When the (11-20) surface of Mo3CrN4 (space group P-6m2) (5.6 Å film) is calculated with MACE-MPA-0 (machine-learned potential), the surface formation energy is 1.9 J m⁻².

When neutral Hg on the Cd site (HgCd) in Cd1 Hg1 Se1 Te1 (space group P3m1, no. 156) (supercell of 36 atoms) is calculated with HSE06 hybrid DFT, the calculated largest gap near EF is 0.203 eV and the calculated gap between the highest occupied and lowest unoccupied levels is 0.203 eV.

When the (100) surface of ZrTiO4 (space group Pmn21) (5.8 Å film) is calculated with HSE06 hybrid DFT, the CBM depth below vacuum is 2.8 eV.

In experiments on bulk GaSb (zincblende, F-43m), the band gap is 0.81 eV (4 K). We ran DFT-LDA on zincblende GaSb(110) surface (space group F-43m, no. 216) (8.8 Å slab) and found that its calculated band gap is 0.5 eV.

When CuAu-ordered Ga2SbAs (space group P-4m2) is calculated with DFT (PBE), the mass density is 5.207 g/cm3, the average distance from each atom to its closest neighbor is 2.564 Å, the average distance between As and its 4 nearest neighbours is 2.534 Å and the average distance between Sb and its 4 nearest neighbours is 2.652 Å.

When Ge2 Si3 Sn1(11-20) surface (space group P3m1, no. 156) (H-passivated thin film, t = 6.0 Å) is calculated with DFT (PBEsol), the calculated band gap is 1.3 eV.

We ran DFT (PBE) on Nb-site Ti (TiNb) in layered LiNbO2 (+1% (0001) epitaxial strain, dopant fraction 1/8) and found that its unit-cell parameter a is 2.948 Å, its c is 10.42 Å, its mean dopant–neighbour distance over the 6 closest atoms is 2.118 Å and its ΔV_atom/V_atom is -0.624 %.

We ran r2SCAN meta-GGA on tetragonal BaO2(001) surface (space group I4/mmm, no. 139) (16.9 Å slab) and found that its CBM depth below vacuum is 1.8 eV.

When a neutral Sn-on-Hf antisite (site 3 of 3) in SnHf3O8 (space group P3m1) (36-atom cell, from the pure elements) is calculated with DFT (PBE) (remark: doubtful: it includes the strain energy of another functional's geometry), the energy of formation is 7.1 eV.

When a film, in (0001) orientation, of Al1 N1 (thickness t ≈ 15 Å) is calculated with HSE06@PBE, the CBM depth below vacuum is 1.7 eV.

Experimentally, Hf1 O4 Ti1 (orthorhombic alpha-PbO2 type, disordered, Pbcn) has a formation enthalpy of -2034 kJ/mol (powder, 298 K, oxide-melt solution calorimetry with tabulated oxide enthalpies). When Hf1 O4 Ti1 (space group C2/m, no. 12) is calculated with DFT (PBE), the enthalpy of formation is -3.2 eV atom⁻¹.

We ran PW91 on Ba1 O4 Ru1 Sr1(100) surface (space group I4mm, no. 107) (7.8 Å slab) (remark: doubtful: it includes the strain energy of another functional's geometry) and found that its surface formation energy is 0.9 J m⁻².

Experiment gives bulk SiC (cubic, F-43m) a smallest direct gap of 6.0 eV (300 K). When the (110) surface of 3C-SiC (space group F-43m) (9.3 Å film, hydrogen-capped) is calculated with HSE06@PBE, the calculated Eg^dir is 2.970 eV.

When a film, in (10-10) orientation, of Cd2 Mg1 O6 Zn3 (~10 Å thick ({11-20} of the parent hexagonal lattice), outermost Cd replaced by Ge) is calculated with DFT (PBE), the CBM depth below vacuum is 4.2 eV.

We ran DFT (PBE) on a neutral missing O atom (VO) in O2 W1 (space group Cmcm, no. 63) (supercell of 24 atoms) (remark: doubtful: the average over energy may be far from the value at the Fermi level itself, and can even change the other way) and found that its N(E) within ~0.4 eV of EF is 0.697 states/eV per atom.

We ran revPBE on As2 Fe2 K1(101) surface (space group I4/mmm, no. 139) (7.1 Å slab) and found that its WF is 3.8 eV.